Computed values

crystal	space group	case	functional	remark	result	measured
cubic Lu2AgZn intermetallic	Fm-3m	(111) surface plane	r²SCAN	-	surface energy 1.37 J m⁻²	-
tetragonal barium tin arsenide (BaSnAs2)	I4/mcm	-	HSE	-	calculated min. direct gap 1.26 eV	-
hexagonal In4B9N13	P-6m2	-	r²SCAN	-	volume 11.7 Å³/atom	-
ScAl3C3	P63/mmc	-	r²SCAN	-	net spin moment 0.00 μB/atom	-
monoclinic AsP3S6	P21/m	(100) surface plane	r2SCAN+rVV10	-	E_vac − E_CBM (semilocal DFT) 3.89 eV; E_vac − E_VBM (semilocal DFT) 6.11 eV	-
rocksalt calcium monotelluride	Fm-3m	(100) surface plane	r²SCAN	-	surface energy 0.35 J m⁻²	-
monoclinic CuO (copper monoxide)	P21/c	(10-1) surface plane	r2SCAN+U+rVV10	-	surface energy 1.50 J m⁻²	-
gamma-CuMoO4	P-1	-	r2SCAN+U	-	compression modulus 96 GPa	CuMoO4 (α, P-1): bulk modulus 67 GPa (second-order Birch-Murnaghan fit, B' fixed at 4, high-pressure powder XRD)
trigonal Co6Ir2Ga7Al2 intermetallic	P-3m1	-	GGA-PBEsol	-	calculated E_g 0.00 eV	-
monoclinic Rb4La4Ta7TcO28	Cm	-	G0W0 with spin-orbit coupling	-	calculated E_g 2.06 eV	-
cubic LuNi4Sn intermetallic	F-43m	-	r²SCAN	-	volume 13.8 Å³/atom	volume 14.18 Å³/atom (diffraction)
triclinic Ag15InSn7TcSe8S16	P1	-	r²SCAN	-	modulus of elasticity in shear 12 GPa; Young's modulus of elasticity 32 GPa	-
monoclinic TcSi22O44(PO4)	C2	-	r²SCAN	-	density 2.77 g/cm3; energy relative to competing phases 61 meV atom⁻¹; cohesive energy 6.33 eV per atom	-
monoclinic SbAsOSeS	P21	-	r2SCAN+D4	-	formation energy per atom -0.56 eV per atom	-
Sn2WO5	C2/m	-	HSE	-	net spin moment 0.00 μB/atom	-
ZnNi9O10	P-1	-	r2SCAN+U	-	Wulff shape elongation 1; flatness of the Wulff construction 1; relative area of the most exposed facet family in the Wulff construction 33 %; area-averaged γ of the equilibrium crystal shape (ECS) 1.10 J m⁻²; energy of formation of a 5 nm nanocrystal -1.174 eV per atom; degree of sphericity of the equilibrium crystal habit 0.81	-
monoclinic lead copper tungsten oxide (PbCu7W8O32)	C2	-	r2SCAN+U	-	density 8.02 g/cm3; energy relative to competing phases 35 meV atom⁻¹	-
cubic ScVFe2 intermetallic	Fm-3m	(311) surface plane	r²SCAN	-	work function 3.45 eV	-
orthorhombic Y3Ge5Br	Pmmn	(001) surface plane	r2SCAN+rVV10	-	surface energy 0.23 J m⁻²	-
BaLaTiN3	C2/c	-	HSE	-	calculated min. direct gap 2.68 eV; calculated band gap in the presence of spin-orbit coupling 2.66 eV	-
orthorhombic yttrium aluminum tungsten oxide (YAlWO5)	Pbam	-	r²SCAN	-	formation energy per atom -3.04 eV per atom	-
hexagonal Rb3Bi7O9Te3	P63	-	GLLB-SC	-	calculated offset of the lowest direct bandgap above the fundamental bandgap with the GLLB-SC functional 0.03 eV	-
trigonal Mg12Cu2Zn7 intermetallic	P-3	(0001) surface plane	r²SCAN	-	work function 3.97 eV	-
rhombohedral ZnSn5(PO4)6	R3	-	HSE	-	calculated E_g 5.11 eV	-
TiW(PO4)3	R3c	-	r2SCAN+U	-	maximum magnetic moment on an individual atom 0.46 Bohr magnetons; saturation magnetic polarisation J_s 0.00 T; ferromagnetic stabilization energy relative to the lowest competing magnetic order -1 meV per magnetic atom	-
orthorhombic InClF2	Cmcm	-	HSE06+D3	-	net spin moment 0.00 μB/atom	-
rhombohedral Pt2CuSn4 intermetallic	R-3m	(0001) surface plane	r²SCAN	-	work function 4.05 eV	-
orthorhombic chromium niobium oxide (CrNb14O15)	Pmmm	(001) surface plane	RPBE	on the CrNbO side of (001), next to Cr and Nb	activation barrier E_a for dissociating gaseous N2 on the surface, calculated with the RPBE functional 0.29 eV; activation barrier E_a for N2(ads) dissociation calculated with the RPBE functional 1.25 eV; RPBE transition-state energy for N2 dissociation 0.29 eV; dissociative chemisorption energy of N2 with fragments on neighbouring sites at the RPBE level -2.92 eV	-
tetragonal W2B (tungsten hemiboride)	I4/m	-	r²SCAN	-	compression modulus 347 GPa	-
trigonal Cd3Sn2TeI4Br4	P3m1	-	r2SCAN+rVV10	-	net spin moment 0.00 μB/atom	-
monoclinic SbP4	C2/m	-	r2SCAN+rVV10	-	density 3.68 g/cm3; energy relative to competing phases 54 meV atom⁻¹; cohesive energy 3.34 eV per atom; DOS at the Fermi level 0.19 per eV per atom	-
orthorhombic SrB2O4 (strontium metaborate)	Pbcn	-	GGA-PBEsol	-	compression modulus 73 GPa	-